Simulation summary

MgZnO2 (space group P3m1) by PBE → E_form -2.0 eV per atom
wurtzite InP (space group P6_3mc), -2% (11-20) biaxial strain by mBJ → conduction-band effective mass 0.17 m_0 [lab value: InP (P63mc): electron mass = 0.078 m_e (nanostructure, along c, magneto-photoluminescence up to 29 T)]
BaSrSbCl (space group P4/mmm) by PET-OMat-S (machine-learned potential) → frequency of the lowest Γ-point optical mode (negative values denote imaginary frequencies) 22.18 1/cm
ScNbO4 (space group P-4m2), at a pressure of 5 GPa by BLYP → calculated band-gap energy 1.9 eV [lab value: ScNbO4 (P2/c): optical gap = 4.8 eV (from a fit with excitons, not a Tauc plot, at room temperature, by diffuse reflectance, on a powder)]
PtTe2, two-dimensional crystal by PBE → ⟨d_NN⟩ 2.705 Å, thickness t measured between outermost atomic centres 2.780 Å, a-axis lattice constant 4.020 Å, avg. NN distance at the Te site (3 neighbors) 2.705 Å
Bi2Te3, two-dimensional crystal by PBE+D3(BJ) (remark: without LO-TO splitting) → top zone-centre optical mode 148 1/cm
CaGa4O7 (space group C2/c), +2% (001) biaxial strain, out-of-plane dimension fixed by PBE → calculated band-gap energy 2.3 eV
W4MoN5 (space group P-6m2), +1.6% biaxial strain in the (0001) plane by PBEsol (remark: doubtful) → strain energy 9.293 meV/atom
Y4TiMn3O14 (space group R-3m) by PBE+U → maximum atom-resolved spin moment 3.180 μ_B
3R-MoSe2 (space group R3m) by rev-vdW-DF2 → volume per atom 21 Å3/atom
WTe2, two-dimensional crystal, isotropic in-plane strain of +1% by PBEsol → strain energy 2.206 meV/atom, average in-plane stress σ_2D (+ tensile, − compressive) 1.088 N/m
PtNi3Pb4 (space group R3m) by MACE-MPA-0 (machine-learned potential) → E_form 0.1 eV per atom
Al2GaNP2 (space group P3m1) by revPBE+D3(BJ) → volume per atom 17 Å3/atom
ZrNbGe2 (space group Immm) by PBEsol → electronic DOS in a window of about ±0.2 eV centered on the Fermi energy 0.459 states/eV per atom, mean Fermi velocity ⟨v_F⟩ 5.716 10⁵ m/s
hieratite (K2SiF6) by LDA → volume per atom 13 Å3/atom [lab value: volume = 14.95 Å³/atom (298 K, diffraction)]
CsCl-type AuLi by PET-OMat-S (machine-learned potential) → elastic tensor component C11 29.69 GPa, elastic tensor component C12 64.52 GPa, elastic tensor component C44 37.46 GPa
Pb3HfZrO7 (space group I4mm) by PBEsol → theoretical density 9.273 g/cc, ⟨d_NN⟩ 2.154 Å, a-axis lattice constant 4.091 Å, lattice constant c 21.47 Å, mean first-shell distance ⟨R⟩ for the Pb site 2.843 Å
Ti3AlC2 MAX phase, +0.75% (0001) biaxial strain by PET-OMat-S (machine-learned potential) → strain energy 1.624 meV/atom, mean in-plane stress σ_∥ (positive = tensile) 2.679 GPa
Fe3Li3Se4 (space group Cm) by SevenNet-l3i5 (machine-learned potential) (remark: doubtful: it relaxed to a cell whose proportions differ from the given one's by over 8%) → volume per atom 19 Å3/atom
L10 FePd by SevenNet-l3i5 (machine-learned potential) → frequency of the lowest Γ-point optical mode (negative values denote imaginary frequencies) 127.9 1/cm
hexagonal BN, under uniaxial strain of +1.6% in the [1-100] direction, other dimensions fixed by non-SCC DFTB+LJ (tight binding) (remark: doubtful) → hole effective mass (harmonic mean over directions) 0.983 m_0
LaTaO4 (space group P2/c), on the lattice of YTaO4 by HSE06@PBE → calculated band-gap energy 5.9 eV
tetragonal LaOBiS2, -0.75% strain applied along the [110] axis by PBE+D3(BJ) → strain energy 0.593 meV/atom, uniaxial stress (tension positive) -1.132 GPa
TaAs (space group I41md) by MACE-MPA-0 (machine-learned potential) → frequency of the lowest Γ-point optical mode (negative values denote imaginary frequencies) 112.5 1/cm
CoPtCuNi (space group P4mm) by PBEsol → net magnetic moment μ 0.6 μB per atom
WS3 (space group P6/mmm) by vdW-DF-C09 → calculated band-gap energy 0.0 eV
C15 ZrZn2 (space group Fd-3m) by LDA → electronic DOS in a window of about ±0.2 eV centered on the Fermi energy 1.169 states/eV per atom
cubic SrHfO3 (space group Pm-3m), at a pressure of 8 GPa by rSCAN → conduction-band effective mass 0.47 m_0
Ga4C (space group R-3m), +0.5% (0001) biaxial strain by PBE → calculated band-gap energy 0.0 eV
BaSr2Ti3O9 (space group P-3m1) by PBE → conduction-band effective mass 0.58 m_0
marcasite-type RuAs2 (space group Pnnm), +2% biaxial strain in the (001) plane by PBE → strain energy 15.68 meV/atom, mean in-plane stress σ_∥ (positive = tensile) 7.117 GPa
Y2BiO2 (space group I4/mmm), +1.5% biaxial strain in the (001) plane by PBE → volume per atom 21 Å3/atom